First-principles data

tetragonal CdZn₄S₅ (I-4, No. 82), temperature: 300 by Boltzmann equation in the hybrid HSE06 → orientation-averaged phonon thermal conductivity at 300 K calculated with the HSE06 hybrid functional 15.5 W m-1 K-1, smallest eigenvalue of κ_lat (HSE06, phonon BTE, T = 300 K) 14.83 W m-1 K-1, lattice thermal conductivity anisotropy ratio κ_max/κ_min at 300 K (BTE, HSE06) 1.06, phonon ⟨Γ/ω⟩ at 300 K (HSE06, BTE) 1.59 %, HSE06 BTE fraction of phonon thermal conductivity arising from intermode tunneling at 300 K 1.02 %
triclinic Gd₃CuO₆ (P-1, No. 2), temperature: 300 by Boltzmann equation in the hybrid HSE06 (remark: without scattering by spins) → orientation-averaged phonon thermal conductivity at 300 K calculated with the HSE06 hybrid functional 3.49 W m-1 K-1, smallest eigenvalue of κ_lat (HSE06, phonon BTE, T = 300 K) 2.94 W m-1 K-1, lattice thermal conductivity anisotropy ratio κ_max/κ_min at 300 K (BTE, HSE06) 1.33
orthorhombic Ga₂AlN₃ (Cmc2₁, No. 36), temperature: 300 by Boltzmann equation in the hybrid HSE06 → orientation-averaged phonon thermal conductivity at 300 K calculated with the HSE06 hybrid functional 120.6 W m-1 K-1, smallest eigenvalue of κ_lat (HSE06, phonon BTE, T = 300 K) 114.99 W m-1 K-1, lattice thermal conductivity anisotropy ratio κ_max/κ_min at 300 K (BTE, HSE06) 1.09, phonon ⟨Γ/ω⟩ at 300 K (HSE06, BTE) 0.32 %, HSE06 BTE fraction of phonon thermal conductivity arising from intermode tunneling at 300 K 0.10 %
Gd2AsO5 (P-1), temperature: 300 by Boltzmann equation in the hybrid HSE06 (remark: without scattering by spins) → orientation-averaged phonon thermal conductivity at 300 K calculated with the HSE06 hybrid functional 1.83 W m-1 K-1, smallest eigenvalue of κ_lat (HSE06, phonon BTE, T = 300 K) 1.39 W m-1 K-1, lattice thermal conductivity anisotropy ratio κ_max/κ_min at 300 K (BTE, HSE06) 1.66
orthorhombic In₃AsP₂ (Imm2, No. 44), temperature: 300 by Boltzmann equation in the hybrid HSE06 → orientation-averaged phonon thermal conductivity at 300 K calculated with the HSE06 hybrid functional 46.57 W m-1 K-1, smallest eigenvalue of κ_lat (HSE06, phonon BTE, T = 300 K) 45.91 W m-1 K-1, lattice thermal conductivity anisotropy ratio κ_max/κ_min at 300 K (BTE, HSE06) 1.04, mean phonon Γ/ω (HSE06, 300 K) 0.7 %, HSE06 BTE fraction of phonon thermal conductivity arising from intermode tunneling at 300 K 0.18 %
monoclinic MnSb₄O₁₂ (P2, No. 3), temperature: 300 by Boltzmann equation in the hybrid HSE06 (remark: without scattering by spins) → orientation-averaged phonon thermal conductivity at 300 K calculated with the HSE06 hybrid functional 5.21 W m-1 K-1, smallest eigenvalue of κ_lat (HSE06, phonon BTE, T = 300 K) 3.59 W m-1 K-1, lattice thermal conductivity anisotropy ratio κ_max/κ_min at 300 K (BTE, HSE06) 1.97
ilmenite-type ZnSnO₃ (R-3, No. 148), temperature: 300 by Boltzmann equation in the hybrid HSE06 → orientation-averaged phonon thermal conductivity at 300 K calculated with the HSE06 hybrid functional 6.3 W m-1 K-1, smallest eigenvalue of κ_lat (HSE06, phonon BTE, T = 300 K) 4.96 W m-1 K-1, lattice thermal conductivity anisotropy ratio κ_max/κ_min at 300 K (BTE, HSE06) 1.41, phonon ⟨Γ/ω⟩ at 300 K (HSE06, BTE) 2.43 %, HSE06 BTE fraction of phonon thermal conductivity arising from intermode tunneling at 300 K 5.68 %
orthorhombic ZnBeO₂ (Pna2₁, No. 33), temperature: 300 by Boltzmann equation in the hybrid HSE06 → orientation-averaged phonon thermal conductivity at 300 K calculated with the HSE06 hybrid functional 22.63 W m-1 K-1, smallest eigenvalue of κ_lat (HSE06, phonon BTE, T = 300 K) 20.34 W m-1 K-1, lattice thermal conductivity anisotropy ratio κ_max/κ_min at 300 K (BTE, HSE06) 1.17, phonon ⟨Γ/ω⟩ at 300 K (HSE06, BTE) 0.91 %, HSE06 BTE fraction of phonon thermal conductivity arising from intermode tunneling at 300 K 1.72 %
orthorhombic InGa₂AlO₆ (Pna2₁, No. 33), temperature: 300 by Boltzmann equation in the hybrid HSE06 → orientation-averaged phonon thermal conductivity at 300 K calculated with the HSE06 hybrid functional 3.01 W m-1 K-1, mean phonon Γ/ω (HSE06, 300 K) 1.9 %, HSE06 BTE fraction of phonon thermal conductivity arising from intermode tunneling at 300 K 18.01 %
Li4MnGeO6 (C2), temperature: 300 by Boltzmann equation in the hybrid HSE06 (remark: without scattering by spins) → orientation-averaged phonon thermal conductivity at 300 K calculated with the HSE06 hybrid functional 6.55 W m-1 K-1, smallest eigenvalue of κ_lat (HSE06, phonon BTE, T = 300 K) 4.77 W m-1 K-1, lattice thermal conductivity anisotropy ratio κ_max/κ_min at 300 K (BTE, HSE06) 1.62
orthorhombic AgSbTe (Pnma, No. 62), temperature: 300 by Boltzmann equation in the hybrid HSE06 → orientation-averaged phonon thermal conductivity at 300 K calculated with the HSE06 hybrid functional 1.38 W m-1 K-1, smallest eigenvalue of κ_lat (HSE06, phonon BTE, T = 300 K) 1.05 W m-1 K-1, lattice thermal conductivity anisotropy ratio κ_max/κ_min at 300 K (BTE, HSE06) 1.77, phonon ⟨Γ/ω⟩ at 300 K (HSE06, BTE) 4.90 %, HSE06 BTE fraction of phonon thermal conductivity arising from intermode tunneling at 300 K 6.00 %
cubic GaSb, temperature: 300 by Boltzmann equation in the hybrid HSE06 → orientation-averaged phonon thermal conductivity at 300 K calculated with the HSE06 hybrid functional 39.5 W m-1 K-1, smallest eigenvalue of κ_lat (HSE06, phonon BTE, T = 300 K) 39.48 W m-1 K-1, lattice thermal conductivity anisotropy ratio κ_max/κ_min at 300 K (BTE, HSE06) 1.00, phonon ⟨Γ/ω⟩ at 300 K (HSE06, BTE) 0.46 %, HSE06 BTE fraction of phonon thermal conductivity arising from intermode tunneling at 300 K 0.39 % [observed: thermal conductivity 0.35 W/(cm K) (cubic, 298 K)]
VO₂(M1), temperature: 300 by Boltzmann equation in the hybrid HSE06 (remark: without scattering by spins) → orientation-averaged phonon thermal conductivity at 300 K calculated with the HSE06 hybrid functional 6.23 W m-1 K-1, smallest eigenvalue of κ_lat (HSE06, phonon BTE, T = 300 K) 5.78 W m-1 K-1, lattice thermal conductivity anisotropy ratio κ_max/κ_min at 300 K (BTE, HSE06) 1.22 [observed: thermal conductivity 3.5 W/(m K) (polycrystal, 99% dense, 295 K, laser flash)]
tetragonal Ga₄GeSb₂Te (I-4, No. 82), temperature: 300 by Boltzmann equation in the hybrid HSE06 → orientation-averaged phonon thermal conductivity at 300 K calculated with the HSE06 hybrid functional 12.75 W m-1 K-1, smallest eigenvalue of κ_lat (HSE06, phonon BTE, T = 300 K) 11.26 W m-1 K-1, lattice thermal conductivity anisotropy ratio κ_max/κ_min at 300 K (BTE, HSE06) 1.20, phonon ⟨Γ/ω⟩ at 300 K (HSE06, BTE) 0.73 %, HSE06 BTE fraction of phonon thermal conductivity arising from intermode tunneling at 300 K 0.67 %
Ag2InGaO4 (C2/m), temperature: 300 by Boltzmann equation in the hybrid HSE06 → orientation-averaged phonon thermal conductivity at 300 K calculated with the HSE06 hybrid functional 13.91 W m-1 K-1, smallest eigenvalue of κ_lat (HSE06, phonon BTE, T = 300 K) 9.68 W m-1 K-1, lattice thermal conductivity anisotropy ratio κ_max/κ_min at 300 K (BTE, HSE06) 2.23, mean phonon Γ/ω (HSE06, 300 K) 2.1 %, HSE06 BTE fraction of phonon thermal conductivity arising from intermode tunneling at 300 K 2.00 %
trigonal K₃NdSb₂O₆ (P-3, No. 147), temperature: 300 by Boltzmann equation in the hybrid HSE06 → orientation-averaged phonon thermal conductivity at 300 K calculated with the HSE06 hybrid functional 1.08 W m-1 K-1, smallest eigenvalue of κ_lat (HSE06, phonon BTE, T = 300 K) 0.69 W m-1 K-1, lattice thermal conductivity anisotropy ratio κ_max/κ_min at 300 K (BTE, HSE06) 1.83, phonon ⟨Γ/ω⟩ at 300 K (HSE06, BTE) 7.08 %, HSE06 BTE fraction of phonon thermal conductivity arising from intermode tunneling at 300 K 28.68 %